Formula  Symmetry  Theory  Volume [Å³ per atom]  experiment
Al3 Au3 S5 Se1  Cm  HSE06  20.0  -
Hf3 Ir2 Mn1  P4/mmm  PBEsol  16.4  -
Al1 O4 V1  Cmcm  PET-OMat-S (machine-learned potential)  11.3  -
Ir4 Mo5 Ni1  P4/mmm  PBEsol  14.2  -
MgTiN2  R-3m  PET-OMat-S (machine-learned potential)  10.0  -
YHI2  R3m  rVV10  26.9  -
Cu2 Se4 Sn1 Zn1  Fmm2  MACE-MPA-0 (machine-learned potential)  23.9  Cu2 Se4 Sn1 Zn1 (I-42m): volume = 22.93 Å³/atom (diffraction)
Ba4AlIn3Sn4H4  P3m1  HSE06  26.1  -
S7 Se3 Sn3 Zr2  Cm  HSE06+D3  24.5  -
Pd5 V4  I4/mmm  r2SCAN  14.1  -
Cl7 I1 Mo2 O2  P1  r²SCAN+rVV10  24.1  -
Al1 Ga3 N4  R3m  SevenNet-l3i5 (machine-learned potential)  11.5  -
Mo1 O12 Sc4 W1  Amm2  HSE06  12.2  -
perovskite CaPbO3  -  HSE06  13.5  -
Co1 Ir4  I4/m  PBEsol  13.4  -
SrMgZn  P4/nmm  MACE-MPA-0 (machine-learned potential)  28.2  -